DFT results

With rev-vdW-DF2, we obtain for trigonal BiGe2InSe5 [P3m1] a volume of 26 Å^3/atom.

With SevenNet-l3i5 (machine-learned potential), we obtain for Sn2ZrTiO6 [Amm2] a volume of 15 Å^3/atom.

With PBE, we obtain for Mg3N [P6322] an electronic density of states near the Fermi level (within about 0.2 eV) of 0.424 states/eV per atom.

With PBEsol, we obtain for Au2CuSn3 [R-3c] (at 3 GPa) a volumetric strain of -2.966 %.

With PBE, we obtain for monoclinic Al5InP6 [Cm] (-3% [010] uniaxial strain) a volume of 21 Å^3/atom.

With PBEsol+U, we obtain for orthorhombic O9Pb2SrTi3 [Amm2] (using the Ba2SrTi3O9 cell parameters) an average electron effective mass of 0.86 m₀.

With r2SCAN, we obtain for orthorhombic STO [Amm2] (-1.5% [001] uniaxial strain) (remark: doubtful) a volume of 12 Å^3/atom. As measured, unstrained SrTiO3 (Pm-3m) has a volume of 11.91 Å³/atom (diffraction).

Calculations on monoclinic N2OTiZr [Cm] (-0.8% [100] uniaxial strain) with PBE yield a theoretical Eg (direct) of 1.496 eV.

With PBEsol, we obtain for cubic ordered Cd0.25Zn0.75Se [P-43m] an average electron effective mass of 0.08 m₀.

With PBEsol, we obtain for monoclinic KLiMn3O6 [C2] (external pressure of 8 GPa) a unit cell dimension a of 5.255 angstrom, a b of 8.307 angstrom, a unit-cell edge length c of 5.569 angstrom, a mass density of 4.352 g cm⁻³, an average nearest-neighbour interatomic distance of 1.936 angstrom and a d_min(O–first shell) of 1.850 angstrom.

With LDA, we obtain for PdCo5 [P-6m2] (+1.2% biaxial strain in the (11-20) plane) a net magnetic moment μ of 1.4 μ_B/atom.

With PBE, we obtain for rhombohedral ordered Mg2Si0.5Ge0.5 [R-3m] ((0001) biaxial strain, ε = +1.6%) an E_strain of 4.068 meV per atom and an average in-plane normal stress (+ tensile, − compressive) of 1.854 GPa.